r2SCAN+rVV10 predicts that Cu₂CdSnSeS₃ in Cm has a bulk elastic modulus of 72 GPa.

r2SCAN+rVV10 gives CoCd₃Zn₄Sn₈Sb₁₆ in I4̄ a bulk elastic modulus of 48 GPa.

r²SCAN gives Zn₂Sn₂AsP₃ in C2 a bulk elastic modulus of 71 GPa.

r2SCAN+rVV10 gives PbLaCuS3 in Pnma a bulk elastic modulus of 70 GPa.

GGA-PBEsol gives tetragonal Mo5Si3 in I4/mcm a bulk elastic modulus of 258 GPa. In experiments on it, the bulk modulus is 242 GPa (single crystal, average of single-crystal elastic constants).

r²SCAN predicts that Rh₁₈Zn₁₀AlB₈ in P4/mbm has a bulk elastic modulus of 217 GPa.

r²SCAN gives Ca₃In₂O₆ in Pmc2₁ a bulk elastic modulus of 125 GPa.

GGA-PBEsol predicts that beta-divanadium nitride in P3̄1m has a bulk elastic modulus of 290 GPa.

r2SCAN+rVV10 predicts that Ga4GeSb2Te in I-42m has a bulk elastic modulus of 56 GPa.

r2SCAN+rVV10 gives Ag₂HgSnTe₃S in P1 a bulk elastic modulus of 25 GPa.

r²SCAN predicts that Fe2Co3Al in P-3m1 has a bulk elastic modulus of 207 GPa.

r²SCAN predicts that Ir2Si in Pnma has a bulk elastic modulus of 303 GPa.